Simulation summary

PbZrO$_{2}$Se (space group P4/mmm, no. 123) (P = 15 GPa) was studied in PBEsol (remark: doubtful: the cell may not be fully relaxed), where its average electron effective mass equals 0.11 m_0.
Mg2HfGeO6 (space group R3) (+2.25% biaxial strain in the (0001) plane) was studied in PBE, where its average electron effective mass equals 0.43 m_0.
Within PBEsol, CaMg2AsBi (space group P3m1) is found to have an average electron effective mass of 0.08 m_0.
Within BLYP, layered LiCoO₂ (-1.5% biaxial strain in (112̄0), no Poisson relaxation) is found to have an average electron effective mass of 1.55 m_0.
Within PBE, HfZrGe2O8 (space group Cmm2) is found to have an average electron effective mass of 0.45 m_0.
Within WC, Y$_{2}$ScInN$_{4}$ (space group R$\bar{3}$m, no. 166) is found to have an average electron effective mass of 0.40 m_0.
Within PBEsol, ZnF2 (space group P6222) is found to have an average electron effective mass of 0.60 m_0.
Mo$_{2}$S$_{2}$SeTe (space group P3m1, no. 156) ((0001) biaxial strain, ε = +1%) was studied in r2SCAN+rVV10 (remark: doubtful: the gap is so narrow that the bands may be inverted), where its average electron effective mass equals 0.64 m_0.
Within PBE, HfZrO$_{4}$ (space group P2$_{1}$, no. 4) ((100) biaxial strain, ε = +1.6%) is found to have an average electron effective mass of 1.35 m_0.
Within r2SCAN, Cu$_{3}$TeS$_{3}$Cl (space group R3m, no. 160) ((0001) biaxial strain, ε = +1%) is found to have an average electron effective mass of 0.63 m_0.
Within r2SCAN, YPdInO$_{4}$ (space group I4mm, no. 107) is found to have an average electron effective mass of 0.22 m_0.
K4ZnSb2 (space group C2221) was studied in r2SCAN, where its average electron effective mass equals 0.22 m_0.
Cu2O (space group Pn-3m) (+3% shear strain between [001] and [110]) was studied in LDA, where its average electron effective mass equals 0.94 m_0. As measured, unstrained Cu2O (cuprite, Pn-3m) has an electron mass of 0.99 m_e.
Within TPSS, Sn$_{4}$SSe$_{7}$ (space group C2, no. 5) (with the lattice vectors of Ge$_{4}$SSe$_{7}$) is found to have an average electron effective mass of 0.18 m_0.
InAlO$_{3}$ (space group R32, no. 155) ((10$\bar{1}$0) biaxial strain, ε = -3.6%) was studied in LDA, where its average electron effective mass equals 0.28 m_0.
Within r2SCAN+D4, CuHFCl (space group R3m) (+2% biaxial strain in the (0001) plane) is found to have an average electron effective mass of 0.39 m_0.
Within LAK, Cs$_{2}$SnPbCl$_{3}$Br$_{3}$ (space group Pm, no. 6) (P = 4.5 GPa) is found to have an average electron effective mass of 0.26 m_0.
Within PBEsol, InAl$_{4}$P$_{2}$As$_{3}$ (space group R3m, no. 160) (+2% axial strain along [0001] at fixed cross-section) is found to have an average electron effective mass of 0.33 m_0.
B$_{4}$SbAs$_{2}$P (space group P$\bar{4}$2m, no. 111) was studied in LDA (remark: doubtful), where its average electron effective mass equals 0.30 m_0.
Within PBE, LiHTe (space group Pmc2$_{1}$, no. 26) (remark: doubtful) is found to have an average electron effective mass of 0.53 m_0.
Within PBEsol, KYZr2O6 (space group P4/mmm) (on the lattice of KLaZr2O6) (remark: doubtful) is found to have an average electron effective mass of 0.52 m_0.
Within optB86b-vdW, NaLiTaNbO$_{6}$ (space group R3, no. 146) is found to have an average electron effective mass of 1.09 m_0.
GaAl5As6 (space group P3m1) was studied in r2SCAN, where its average electron effective mass equals 0.33 m_0.
Within optB86b-vdW, MgPb$_{2}$S$_{2}$Se (space group Imm2, no. 44) (+1.5% equibiaxial strain in (100), other strain components zero) is found to have an average electron effective mass of 0.24 m_0.